When GaIn3As2Sb2 in P3m1 is calculated with SevenNet-0 (machine-learned potential), the shear modulus (VRH average) is 13.28 GPa, the Young's modulus E in the Hill approximation is 35.73 GPa, the C11 is 52.09 GPa, the C12 is 29.32 GPa, the C13 is 28.99 GPa and the C33 is 69.88 GPa. When Au2 Ge1 P2 in Cmcm is calculated with r2SCAN, the frequency of the lowest Γ-point optical mode (negative values denote imaginary frequencies) is -54.95 cm⁻¹. We ran PBE on Ag1 Bi1 Ge2 P4 in I-4 (+2% biaxial strain in the (001) plane, other dimensions held) and found that its density of states within about 0.2 eV of the Fermi energy is 0.140 states/eV per atom, its E_strained − E_unstrained is 7.819 meV/atom and its mean in-plane stress σ_∥ (positive = tensile) is 2.594 GPa. When Ba4 Cu2 O3 S3 in Cm is calculated with HSEsol, the calculated direct band gap is 0.736 eV. When Se4 Ta1 Te4 W3 in P3m1 is calculated with rVV10, the calculated VBM–CBM gap is 0.00 eV. We ran PBE on K2 Pb2 Se5 in C2/c (remark: doubtful) and found that its electron band mass is 0.19 m0. We ran PBEsol on Mn1 O3 Sb1 in R3m (-1% biaxial strain in the (0001) plane) and found that its V/N is 12.3 Å³/atom. We ran r2SCAN on BiFeO3 (BFO) in R3m and found that its net magnetization is 0.87 μB/atom. Experiment gives BiFeO3 (perovskite) a saturation moment per atom of 0.01 μB (in a saturating field, 5 K, weak ferromagnetism of canted antiferromagnet, epitaxial film, SQUID magnetometry). We ran PBE on Au1 Ti1 in Pmma (at 9 GPa) and found that its density of states within about 0.4 eV of the Fermi energy is 0.988 states/eV per atom, its DOS spin polarization near E_F is 5.83 % and its maximum local spin moment is 0.409 μ_B. In experiments on Au1 Ti1 (Pmma), the ordered moment is 0.15 μB (for Ti, at 2 K, by neutron diffraction, on a polycrystal). We ran PET-MAD-S 1.6 (machine-learned potential) on Cd2 S1 Se1 in Pmc21 (Pmc21 order with 25% unlike pairs) and found that its V/N is 27.0 Å³/atom. When La1 Lu1 Nb2 O8 in C2 is calculated with PBEsol, the calculated VBM–CBM gap is 3.59 eV. We ran PBEsol on A15 Mo3Ga and found that its density is 9.996 g/cm3, its mean nearest-neighbor separation is 2.530 Å, its cell length a is 4.916 Å and its average distance from the Mo site to its 14 nearest neighbors is 2.856 Å. Measurements on Mo3Ga (Pm-3n) find a = 4.944 Å (A15). When N2 Ti1 Zr1 in P2/m is calculated with r2SCAN, the density of states within about 0.4 eV of the Fermi energy is 0.379 states/eV per atom. When Lu1 Ni3 Sb3 Y2 in P3m1 (+1% uniaxial strain along [11-20]) is calculated with PBE, the average Poisson strain is -0.249 %. When Au1 La1 Sb2 in P4/nmm is calculated with MACE-MPA-0 (machine-learned potential), the V/N is 26.7 Å³/atom. Experiment gives it a volume of 25.66 Å³/atom (diffraction). We ran vdW-DF-cx on an ultrathin sheet of S2 Se2 Sn1 Ti1 and found that its density of states within about 0.2 eV of the Fermi energy is 0.158 states/eV per atom. We ran PBEsol on RuCo3Ni2 in Pmmm and found that its calculated VBM–CBM gap is 0.00 eV. We ran PBE on Fe4 Se1 Te3 in P3m1 (on the lattice of Mn4SeTe3) and found that its mean nearest-neighbor separation is 2.796 Å and its average distance from the Fe site to the atoms in its nearest-neighbour shell is 2.822 Å. We ran PET-OMat-S (machine-learned potential) on Cd4 Pd3 in C2/m and found that its bulk modulus B_0 is 31 GPa. When Ba1 Hf2 O6 Sr1 in I-42m (+2% biaxial strain in the (110) plane, other dimensions held) is calculated with PET-OMAD-S (machine-learned potential), the E_strained − E_unstrained is 13.26 meV/atom and the mean in-plane stress σ_∥ (positive = tensile) is 7.274 GPa. When wurtzite InN in P63mc is calculated with PBE, the V/N is 16.5 Å³/atom. Experimentally, it has a volume of 15.39 Å³/atom (diffraction). We ran r2SCAN on B2 ruthenium aluminide in Pm-3m (at 6 GPa) and found that its cell length a is 2.957 Å, its density is 8.226 g/cm3, its mean nearest-neighbor separation is 2.561 Å, its distance from aluminum to the closest atom in its first coordination shell is 2.561 Å, its longest Al–neighbour distance in the first coordination sphere is 2.561 Å and its change in cell volume is -2.515 %. In experiments on RuAl (Pm-3m) at ambient pressure, a = 2.992 Å (quoted from Fleischer et al.). In experiments on RuAl (B2, Pm-3m) at ambient pressure, the density is 7.95 g/cm³. We ran PBE on Li2AgGe in R-3m (at 3 GPa) and found that its V/N is 14.8 Å³/atom. As measured, Li2AgGe (R-3m) at ambient pressure has a volume of 15.20 Å³/atom (150 K, diffraction). When Co1 Ni3 in Cmmm (+1% biaxial strain in the (001) plane) is calculated with r2SCAN, the density of states within about 0.2 eV of the Fermi energy is 0.981 states/eV per atom, the mean magnitude of the group velocity on the Fermi surface is 3.112 10⁵ m/s, the DOS spin polarization near E_F is -73.44 % and the maximum local spin moment is 1.926 μ_B. Measurements on unstrained Co1 Ni3 (Fm-3m) find an ordered moment of 1.9 μB (for Co, neutron diffraction).